Simulation summary

Ca2PbF6 (P-3m1)
functional: HSE06@PBE
theoretical smallest direct gap: 6.311 eV

BaSnHf2O6 (P4/mmm)
functional: MS2
theoretical smallest direct gap: 3.231 eV

Tl2As2SnS6 (P-3), +0.5% uniaxial strain along [0001]
functional: HSE06@PBE
theoretical smallest direct gap: 1.773 eV
measured: unstrained Tl2As2SnS6 (P-3): band gap = 1.68 eV (powder, diffuse reflectance)

AlBN2 (P3m1)
functional: PBEsol
theoretical smallest direct gap: 4.881 eV

zincblende scandium nitride (F-43m)
functional: B3LYP
theoretical smallest direct gap: 4.080 eV
measured: ScN (rock-salt, Fm-3m): smallest direct gap = 2.1 eV

2H-silicon, (0001)-plane biaxial strain: +3.6%, cell clamped out of plane
functional: PBEsol
theoretical smallest direct gap: 0.428 eV
measured: unstrained Si (phase not stated): smallest direct gap = 3.4 eV (4 K)

Si5GeN8 (Pm), biaxial ε∥ = +1.5%, (001) plane
functional: HSE06@PBE
theoretical smallest direct gap: 5.456 eV

Bi4S3Te3, sheet, +1.6% biaxial strain in its plane
functional: HSE06
theoretical smallest direct gap: 1.236 eV

Hf2ZrSi3O12 (P1)
functional: HSE03
theoretical smallest direct gap: 6.151 eV

cubic BaZrO3 (Pm-3m), +0.75% uniaxial strain along [001]
functional: HSE06@PBE
theoretical smallest direct gap: 5.242 eV
measured: unstrained BaZrO3 (cubic perovskite, Pm-3m): smallest direct gap = 5.3 eV (Γ-Γ)

hexagonal boron nitride, +2% strain along the [1-100] axis, no transverse cell relaxation
functional: GW (G0W0 from PBE)
theoretical smallest direct gap: 4.981 eV
measured: BN (hexagonal layered, P63/mmc): smallest direct gap = 6.36 eV (film, 300 K, photocurrent excitation spectroscopy)

InGaAl2N4 (Pm)
functional: GW (G0W0 from PBE)
theoretical smallest direct gap: 2.689 eV

W4Se7S, sheet
functional: PBE0@PBE
theoretical smallest direct gap: 2.808 eV

beta-gallium nitride
functional: GW (G0W0 from LDA)
theoretical smallest direct gap: 3.048 eV
measured: band gap = 3.3 eV (zincblende, 0 K, direct)

Ge5Si (Imm2), biaxial ε∥ = +0.75%, (001) plane
functional: GFN1-xTB (tight binding)
theoretical smallest direct gap: 0.447 eV

InAl4BN6 (P3m1)
functional: PBEsol
theoretical smallest direct gap: 1.236 eV